{"formula": "VInO2", "sg": "R-3m, no. 166", "xc": "PBEsol+DMFT", "calculated band gap [eV]": 0.00}
{"formula": "Cu3Au-type VPt3", "case": "[001] axis strained uniaxially by -3%", "xc": "PBEsol", "volume [Å³ per atom]": 14.4, "experimental value": "unstrained VPt3 (Pm-3m): volume 14.59 Å³/atom (diffraction)"}